Simulation summary

Formula & Space group & Case & observed & Functional & Remark & Result \\
\hline
hexagonal MnCoGe & No. 194 & - & ordered moment = 2.4 μB (hexagonal Ni2In-type, for Mn, NMR) & DFT-LDA & - & average DOS within approximately ±0.4 eV of the Fermi level 0.870 states/eV per atom; spin polarization near the Fermi level -14.80 %; maximum spin magnetic moment on a single atom 2.228 μB \\
Mg7CdGe4O16 & C2221 & middle pair & - & r²SCAN & - & defect–defect interaction energy (negative if attractive) -0.179 eV \\
(100) monoclinic CoAg$_3$Cu$_2$ surface & No. 12 & 16.4 Å thick & - & MACE-MPA-0 (machine-learned potential) & - & surface energy σ 0.98 J m-2 \\
trigonal ScAu$_2$AgGa$_2$ & No. 164 & - & - & r²SCAN+SOC & doubtful: it includes the strain energy of another functional's geometry & heat of formation -0.49 eV/atom \\
(100) tetragonal Sr$_2$SnSb$_2$ surface & No. 127 & 8.2 Å thick & - & r²SCAN & - & mean nearest-neighbor separation 3.091 Å; separation of the film's two opposite outermost atomic planes 6.389 Å; minimum atomic pair distance r$_{min}$ 2.865 Å \\
Hg2Zn3Se4Te & Cm & Al substituting for Hg (site 2 of 2), 1 in 6 & - & r²SCAN & - & calculated largest energy gap near the Fermi level 0.335 eV; calculated E$_{gap}$ (HOMO-LUMO) 0.000 eV \\
tetragonal La$_2$Ni$_3$AuAs$_4$ & No. 115 & neutral interstitial hydrogen atom (H$_{i}$), 30-atom simulation cell & - & GGA-PBEsol & - & average DOS within approximately ±0.4 eV of the Fermi level 0.416 states/eV per atom \\
(010) monoclinic AgH$_3$NBr surface & No. 11 & 5.9 Å thick & - & HSE & - & calculated E$_{gap}$ 3.79 eV \\